According to DFT-PBEsol, Zn2SSe (space group P3m1) has a volume of 20.7 Å³/atom.
According to r2SCAN+D3(BJ)-ATM, In3GaBi4 (space group I-42m) has a volume of 36.3 Å³/atom.
At the DFT-PBEsol level, Ba3Sr (space group Fm-3m) shows a volume of 56.4 Å³/atom.
According to MS-PBEl, BaSrS2O8 (space group R-3) has a volume of 15.4 Å³/atom.
According to HISS+SOC, BaIrRhO6 (space group P312) (uniaxial [0001] strain of -0.5%) has a volume of 14.6 Å³/atom.
According to DFT-PBEsol, GaAs (space group I4mm) has a volume of 20.0 Å³/atom. When GaAs (F-43m) is measured, the volume is 22.59 Å³/atom (diffraction).
At the DFT-HSE06 level, LaCd2SnGe (space group I4mm) shows a volume of 25.1 Å³/atom.
At the DFT-r2SCAN level, Cs2KZrOF5 (space group I4mm) shows a volume of 20.1 Å³/atom.
At the DFT-r2SCAN level, LiInTe2 (space group P-3m1) shows a volume of 27.4 Å³/atom.
At the WC level, CuAu-ordered InCuS2 shows a volume of 20.7 Å³/atom. Experimentally, InCuS2 (I-42d) has a volume of 21.04 Å³/atom (diffraction).
According to DFT-HSE06, HfGaAl (space group Imma) has a volume of 16.9 Å³/atom.
According to DFT-HSE06, Ga2Se2Te (space group I41md) (uniaxial [001] strain of -3%) has a volume of 28.8 Å³/atom. When unstrained Ga2Se2Te (I41md) is measured, the volume is 28.26 Å³/atom (diffraction).
At the DFT-r2SCAN level, GaAlPSb (space group P-4m2) (at 3 GPa) shows a volume of 23.5 Å³/atom.
At the HSE06+D3(BJ) level, PtTe (space group R-3m) (uniaxial [1-100] strain of -1.2%) shows a volume of 21.2 Å³/atom. In the lab, unstrained PtTe (R-3m) shows a volume of 22.65 Å³/atom (diffraction).
According to rVV10, Cu2SiO3 (space group Cmc21) (-0.8% biaxial strain parallel to (100)) has a volume of 13.2 Å³/atom.
At the HSEsol level, Al4NAs3 (space group Amm2) (+3% biaxial strain parallel to (010)) shows a volume of 19.7 Å³/atom.
According to DFT-r2SCAN, Ba3SrN4Cl2 (space group P1) has a volume of 22.7 Å³/atom.
According to DFT-HSE06, Zr5Ga (space group P4/mmm) has a volume of 22.0 Å³/atom.
At the DFT-r2SCAN level, Hg2Zn2SeTe3 (space group P-4m2) shows a volume of 30.2 Å³/atom.
At the DFT-r2SCAN level, Pb2CdSnS4 (space group R-3m) shows a volume of 24.4 Å³/atom.
At the BLYP level, BaLuO6I (space group P312) (+2% biaxial strain parallel to (0001)) shows a volume of 18.3 Å³/atom.
At the DFT-PBEsol level, GaSb2BP4 (space group Pm) shows a volume of 21.1 Å³/atom.
According to TM, NiAs-type AlP has a volume of 15.6 Å³/atom.
According to r2SCAN-L, SrCa2PbTe4 (space group P2/m) has a volume of 34.2 Å³/atom.
According to MACE-MPA-0 (machine-learned potential), Sr4Au4As3P (space group Imm2) has a volume of 26.5 Å³/atom.
According to HSE12, PbGe7 (space group P-4m2) has a volume of 24.7 Å³/atom.
At the DFT-r2SCAN level, ZrMo2CN2 (space group I4mm) shows a volume of 11.1 Å³/atom.
According to r2SCAN+D3(BJ)-ATM+SOC, Rb2ThBr2I4 (space group C2/m) has a volume of 43.5 Å³/atom.
According to SevenNet-l3i5 (machine-learned potential), Cu3AsTe2Se2 (space group C2) (+1% uniaxial strain along [001]) has a volume of 24.5 Å³/atom.
According to DFT-r2SCAN, cubic perovskite BaFeO3 (pressure: 3 GPa) has a volume of 12.0 Å³/atom. In the lab, BaFeO3 (R3m) at ambient pressure shows a volume of 13.08 Å³/atom (293 K, diffraction).
According to DFT (LDA), Al5P2AsBi2 (space group I-4m2) has a volume of 24.3 Å³/atom.
According to DFT-r2SCAN, CaZn2Al2 (space group I4/mmm) has a volume of 19.0 Å³/atom.